## monoclinic Cs2RbCrO3 [P2_1/c, #14]
PBE+U results
energy of formation: -1.7 eV/atom

## monoclinic TiVW2 [P2/m, #10]
optB86b-vdW results
density of states within about 0.2 eV of the Fermi level: 1.236 states/eV per atom

## Zr4AgCu [C2/m], +2.25% uniaxial strain along [010]
LDA (VWN) results
density of states within about 0.2 eV of the Fermi level: 0.682 states/eV per atom

## tetragonal PbTiO3 [P4mm], +1.6% uniaxial strain along [110], other dimensions held
HSEsol results
calculated band gap: 2.9 eV

## WZ AlAs, uniaxially strained by -3.6% along [11-20]
DFT-PBEsol results
remark: without LO-TO splitting
top optical phonon: 368 cm-1
measured: unstrained AlAs (zinc blende, F-43m): highest zone-centre phonon = 363 cm⁻¹ (Raman)

## orthorhombic ordered W0.25Mo0.75S2 [Imm2, #44], uniaxially strained by -1% along [001]
rev-vdW-DF2 results
energy relative to the unstrained cell: 1.272 meV/atom
uniaxial stress, positive in tension: -2.169 GPa

## rhombohedral MoSTe [R3m, #160], at 2 GPa
PBE+D3(BJ) results
lattice constant a: 3.303 Å
lattice constant c: 18.57 Å
density: 7.259 g/cm³
mean distance to the nearest neighbour: 2.507 Å
shortest distance from S to its first shell of neighbours: 2.407 Å
longest distance from S to its first shell of neighbours: 2.407 Å

## SrAl2HfO6 [Imm2], -4.5% uniaxial strain along [100]
HSE06@PBE results
calculated band gap: 6.0 eV

## γ-MgH2 [Pbcn], -2% biaxial strain in the (001) plane
SevenNet-l3i5 (machine-learned potential) results
volume: 10 Å³/atom
measured: unstrained MgH2 (P42/mnm): volume = 10.27 Å³/atom (diffraction)

## trigonal Ag3BrI2 [P-3m1, #164]
MACE-MPA-0 (machine-learned potential) results
elastic constant C44: 8.26 GPa
Poisson's ratio (Hill average): 0.389
longitudinal speed of sound in a polycrystal: 2.697 km/s
transverse speed of sound in a polycrystal: 1.150 km/s
elastic Debye temperature: 127.7 K

## monoclinic SnPSe3 [P2_1/c, #14], uniaxially strained by -3% along [100]
DFT-PBE results
remark: doubtful
hole mass (harmonic mean over directions): 0.864 m_e

## orthorhombic NaYZr2O6 [Pmm2, #25]
DFT-r2SCAN results
calculated smallest direct gap: 4.056 eV

## hexagonal Li4Sr [P6_3/mmc, #194]
PET-OMat-S (machine-learned potential) results
remark: without LO-TO splitting
top optical phonon: 370 cm-1

## In2NP [R3m]
optB88-vdW results
density of states within about 0.2 eV of the Fermi level: 0.134 states/eV per atom

## orthorhombic LiTaTeO6 [Imma, #74]
DFT-PBEsol results
hole mass (harmonic mean over directions): 1.299 m_e
shear modulus (Hill average): 83.59 GPa
Young's modulus (Hill average): 201.7 GPa
Poisson's ratio (Hill average): 0.206
longitudinal speed of sound in a polycrystal: 6.661 km/s

## tetragonal Pb2BiPO6 [P4/mmm, #123], with the lattice vectors of Pb2BiVO6
DFT-HSE06 results
calculated band gap: 0.0 eV

## tetragonal HfZr2NbO8 [P-4m2, #115], +0.75% equibiaxial strain in (001)
DFT-PBE results
volume: 11 Å³/atom

## trigonal NaAgCl2 [P-3m1, #164]
DFT-PBE results
mean electron mass: 0.42 m_e

## rhombohedral RbAsF6 [R-3, #148], at 12 GPa
PET-OMat-S+D3(BJ) (machine-learned potential) results
volume: 12 Å³/atom

## tungstenite (WS2) [P6_3/mmc, #194]
LDA (VWN) results
mean electron mass: 0.56 m_e

## cubic Cs2NaBiF6 [Fm-3m, #225]
DFT (LDA) results
calculated band gap: 4.9 eV

## cubic PdNiSi [F-43m, #216]
MACE-MPA-0 (machine-learned potential) results
volume: 15 Å³/atom

## hexagonal SrTiRu6Si4 [P6/mmm, #191]
DFT-PBEsol results
energy of formation: -0.3 eV/atom

## rhombohedral InTe [R3m, #160], with the lattice vectors of InSe
DFT (LDA) results
remark: without LO-TO splitting
top optical phonon: 246 cm-1